wurtz-kesterite Li2ZnSnS4, Pb_Li (site 1 of 2), 1 in 8 by r2SCAN → cell parameter a 6.430 angstrom, b lattice parameter 6.824 angstrom, unit-cell parameter c 10.37 angstrom, ⟨d⟩ from the doped site to its 4 NNs 2.823 angstrom, ΔV/V (per-atom volumes) 4.761 %
omega-phase Ti by r2SCAN → cell parameter a 4.568 angstrom, unit-cell parameter c 2.825 angstrom; vs experiment: a = 4.63, c = 2.81 Å (ω)
Mg6SiO8 (Fm-3m), Sb substituting for Mg, 1 in 12 by r2SCAN → cell parameter a 8.516 angstrom, ⟨d⟩ from the doped site to its 6 NNs 2.296 angstrom, ΔV/V (per-atom volumes) 7.625 %
Mg2CdHgTe4 (Amm2, no. 38), I_Te (next to 1 Cd, 1 Hg and 2 Mg), 1 in 16 by r2SCAN → cell parameter a 4.676 angstrom, b lattice parameter 9.264 angstrom, unit-cell parameter c 12.99 angstrom, ⟨d⟩ from the doped site to its 4 NNs 3.149 angstrom, ΔV/V (per-atom volumes) 1.788 %
layered perovskite Sr2VO4 by r2SCAN → cell parameter a 3.804 angstrom, unit-cell parameter c 12.71 angstrom, density 5.240 g/cm^3, average nearest-neighbor distance ⟨dNN⟩ 2.100 angstrom, mean bond length at the Sr site for 9-fold coordination 2.656 angstrom; vs experiment: a = 3.839, c = 12.548 Å (powder, 305 K, synchrotron XRD)
PbSiCSn (C2) by r2SCAN → cell parameter a 7.937 angstrom, b lattice parameter 10.72 angstrom, unit-cell parameter c 5.471 angstrom, density 7.210 g/cm^3, average nearest-neighbor distance ⟨dNN⟩ 2.216 angstrom, mean bond length at the Pb site for 4-fold coordination 2.794 angstrom
MgHfZn2 (Fm-3m, no. 225), Cd_Mg, 1 in 8 by r2SCAN → cell parameter a 6.498 angstrom, ⟨d⟩ from the doped site to its 8 NNs 2.836 angstrom, ΔV/V (per-atom volumes) 0.100 %
La3Pt4Ge2 (C2/m, no. 12) by PBEsol → cell parameter a 11.13 angstrom, b lattice parameter 4.321 angstrom, unit-cell parameter c 8.623 angstrom